Crystal, Space group, Theory, Average volume per atom [Å³/atom], observed
F6KMn2, Ima2, r²SCAN+U, 16.4, -
NaO2Rb, Pnma, r2SCAN, 16.2, -
AlCsSTe, P-1, HSEsol, 36.4, -
OV, P6_3/mmc, r2SCAN, 10.6, OV (Fm-3m): volume = 8.57 Å³/atom (diffraction)
Na2Sr2(O2)3, I213, r2SCAN, 13.3, -
BeO3Si, Aem2, r2SCAN, 10.5, -
GePbSeTe, R3m, PBE, 29.4, -
Cs2O, Fm-3m, r2SCAN, 30.9, Cs2O (R-3m): volume = 33.10 Å³/atom (diffraction)
B2 AuGd, -, PBE, 24.2, volume = 23.35 Å³/atom (diffraction)
Ag2F7FeNi, Imma, r²SCAN+U, 13.2, -
BaCu2Se2, Pnma, PBE, 22.1, volume = 21.75 Å³/atom (diffraction)
Li3MnNi2O6, C2, r²SCAN+U, 8.3, -